DFT results

indium gallium aluminum phosphide In<sub>2</sub>Ga<sub>2</sub>AlP<sub>5</sub> (R3m), (11-20) surface, film thickness 8.0 Å / PBE / calculated band gap 1.4 eV
CoNiGeSi (P2<sub>1</sub>) / PBE / formation energy -0.3 eV per atom
ilmenite-type MgSnO3 (R-3), (11-20) surface, 10.6 Å film / LDA (remark: doubtful: it includes the strain energy of another functional's geometry) / surface energy 1.9 J/m²
titanium cobalt germanide TiCo<sub>6</sub>Ge<sub>6</sub> (P6/mmm) / PBE / formation energy -0.2 eV per atom
cinnabar HgTe (P3121), (10-10) surface, 13.7 Å film / PBE / calculated smallest direct gap 0.688 eV [experiment: bulk HgTe (F-43m): band gap = 0 eV (a semimetal, at an unstated temperature)]
WSeS (C2/m) / HSE06@PBE / calculated widest gap near the Fermi level 1.348 eV / calculated gap between filled and empty levels 1.348 eV [experiment: WSeS (P3m1): optical gap = 1.89 eV (film, 1 layer, 4 K, reflectance contrast and photoluminescence)]
C, substitutional B (B<sub>C</sub>) in a sheet, site fraction 1/32 / LDA / work function 5.4 eV
intermetallic Fe<sub>3</sub>Ni<sub>2</sub> (C2/m) / PBEsol / lattice constant a 11.49 Å / lattice constant b 3.972 Å / lattice constant c 2.421 Å / density 8.680 g/cm³ / mean distance to the nearest neighbour 2.399 Å / β of the conventional cell 99.26 °